[PBE+D3(BJ)] WS2 [P63/mmc], neutral vacant W site, S-rich limit, 24-atom supercell: formation energy E_f = 3.56 eV
[HSE06@PBE] CdZn2S3 (1 0 0) [I-4m2], 5.9-Å-thick slab: theoretical energy band gap = 2.97 eV
[DFT-PBEsol] Al2GaN3 [P3m1], Mg-for-Al substitution (site 1 of 4), site fraction 1/16 (remark: doubtful: the moment doesn't fit the electron count, so bands are partly filled on this k-mesh): theoretical largest energy gap near the Fermi level = 2.905 eV, theoretical E_gap (HOMO-LUMO) = 0.000 eV [lab value: Al2GaN3 (alloy, P63mc): band gap = 4.87 eV (film, optical transmittance and reflectance)]
[PET-OMat-S (machine-learned potential)] Zr3CN (0001) [R-3], 10.5-Å-thick slab: surface energy γ = 2.62 J/m2
[DFT-PBEsol] Zr3Cd (1 1 1) [Pm-3m], 10.1-Å-thick slab: vacuum work function = 4.11 eV
[DFT-r2SCAN] antifluorite Rb2Se [Fm-3m], (110) surface, 17.2 Å film: electron affinity (EA) = 1.49 eV
[WC] Hg, (101)-oriented film, ~12 Å thick, outermost Hg replaced by Zn: vacuum work function = 4.40 eV
[DFT-r2SCAN] YGe3 (0 0 1) [Cmcm], 7.8-Å-thick slab: DOS near E_F (about ±0.2 eV) = 0.361 states/eV per atom
[DFT-PBEsol] ZnCdIn4S8 [I-4m2], Hf-for-In substitution, site fraction 1/8: cell length a = 7.596 Å, unit cell dimension c = 10.70 Å, average distance from the dopant site to its 6 nearest neighbors = 2.542 Å, lattice volume change on a per-atom basis = 0.063 %
[DFT (LDA)] ZrCuSiAs [P4/nmm], Ge-for-Si substitution, ε_biaxial = +2%, strain plane (001) in the ordered-cell basis, Ge doping level 25%: DOS near E_F (about ±0.4 eV) = 0.216 states/eV per atom
[revTPSS] Sc2GaN3 (10-10) [P-3m1], 8.2-Å-thick slab (remark: doubtful: it includes the strain energy of another functional's geometry): surface energy γ = 2.87 J/m2
[vdW-DF] Ge3Si5 [P1], In-for-Si substitution (site 5 of 5), site fraction 1/20 (remark: doubtful: it includes the strain energy of another functional's geometry): energy of substitution = 1.39 eV
[DFT-r2SCAN] Sc2ZrAs2Se2 [Pmmm], S-for-Se substitution (next to 2 Sc and 2 Zr), site fraction 1/8 (remark: doubtful: it includes the strain energy of another functional's geometry): energy of substitution = -0.33 eV
[DFT-PBE] BiScSb2Se2Te4, 2D form: ΔE_f = -0.51 eV per atom
[DFT-PBE] wurtzite InN (10-10) [P63mc], 6.2-Å-thick slab: surface energy γ = 1.10 J/m2
[DFT-PBEsol] WTiO4 (1 0 0) [I-4m2], 7.8-Å-thick slab: average distance from each atom to its closest neighbor = 1.890 Å, film thickness t from the outermost nuclear positions = 6.738 Å, shortest interatomic distance = 1.791 Å
[PET-OMAD-S+D3(BJ) (machine-learned potential)] Hf3S4Se2 [C2/m]: lowest ω_opt(Γ) (< 0 if imaginary) = 55.39 cm^-1
[PBEsol+D3] orthorhombic BaCl2 (0 1 0) [Pnma], 7.0-Å-thick slab: ionization potential (IP) = 7.09 eV
[DFT (LDA)] CoAl2 (11-20) [P-3m1], 4.1-Å-thick slab: vacuum work function = 4.42 eV
[DFT-PBEsol] Mn3Sn [P63/mmc]: largest on-site spin moment = 1.652 μB [lab value: ordered moment = 3 μB (for Mn, by neutron diffraction)]
[DFT-PBE] Ta2NbC3 (1 0 0) [C2/m], 6.7-Å-thick slab: DOS near E_F (about ±0.2 eV) = 0.331 states/eV per atom
[DFT-PBEsol] RbAuO [I4/mmm], (110) surface, 14.0 Å film: electron affinity (EA) = 1.83 eV
[DFT-r2SCAN] BiSbS3, Pb substituting for Bi in a sheet, 1 in 4: energy of substitution = 0.29 eV
[DFT-PBEsol] Ta4C3 [R3m], neutral vacant C site (site 3 of 3), C-rich limit, 28-atom supercell: formation energy E_f = 0.81 eV
[DFT-r2SCAN] Zr6CN5 [P2/m], neutral C-on-N antisite defect (site 2 of 3), periodic cell with 24 atoms: DOS near E_F (about ±0.4 eV) = 0.252 states/eV per atom
[WC] β-Ga2O3 (1 0 0), 11.9-Å-thick slab: ionization potential (IP) = 7.25 eV
[PET-OMat-S (machine-learned potential)] ReCoP [Pnma]: shear modulus (VRH average) = 142.5 GPa, E_Hill = 363.9 GPa, VRH Poisson's ratio = 0.277, longitudinal sound speed in the polycrystalline material = 6.000 km/s, transverse wave speed c_T in a polycrystalline solid = 3.334 km/s, Debye temperature from elastic constants = 484.0 K
[PBEsol+D3] InGaTe2, Pb-for-Ga substitution in a sheet, site fraction 1/9 (remark: doubtful): total magnetic moment per cell = 0.499 μB, largest on-site spin moment = 0.094 μB
[SCAN] YAuGe (11-20) [P63mc], 6.7-Å-thick slab (remark: doubtful: it includes the strain energy of another functional's geometry): surface energy γ = 1.54 J/m2
[DFT-PBE] TiPtSiGe (1 0 0) [Pmn21], 3.6-Å-thick slab: surface energy γ = 1.27 J/m2
[DFT-PBEsol] GeSi3O8 [Pmmm]: theoretical largest energy gap near the Fermi level = 3.893 eV, theoretical E_gap (HOMO-LUMO) = 3.893 eV
[DFT-PBE] TiNbGe4 [Amm2], (010) surface, 5.6 Å film: vacuum work function = 4.44 eV